Calculated properties

rock-salt titanium(III) nitride (space group No. 225), (001) in-plane biaxial strain of +0.75% by AM05 → mean atomic volume 9.5 A^3/atom; vs experiment: unstrained TiN (Fm-3m): volume 9.51 Å³/atom (diffraction)
ordered Si₀.₅Ge₀.₅ (space group No. 51) by GFN1-xTB (tight binding) → mean atomic volume 23.1 A^3/atom
α-anhydrous beryllium sulfate by MACE-MPA-0 (machine-learned potential) → mean atomic volume 12.4 A^3/atom; vs experiment: volume 11.59 Å³/atom (diffraction)
Al₃P₂As (space group No. 44) by r2SCAN meta-GGA → mean atomic volume 21.3 A^3/atom
ordered Sn₀.₁₂₅Ge₀.₂₅Si₀.₆₂₅ (space group No. 156), (0001) in-plane biaxial strain of +0.8% by r2SCAN meta-GGA → mean atomic volume 22.6 A^3/atom
SnPtS4 (space group P2/m), -1.5% biaxial strain in the (001) plane by MACE-MPA-0+D3(BJ) (machine-learned potential) → mean atomic volume 20.0 A^3/atom
Sn3Ge5 (space group Pm), +0.5% biaxial strain in the (001) plane by PET-OMAD-S (machine-learned potential) → mean atomic volume 27.4 A^3/atom
NaLaTi₂O₆ (sodium lanthanum titanate) (space group No. 121), pressurized to 4 GPa by MACE-MPA-0 (machine-learned potential) → mean atomic volume 11.5 A^3/atom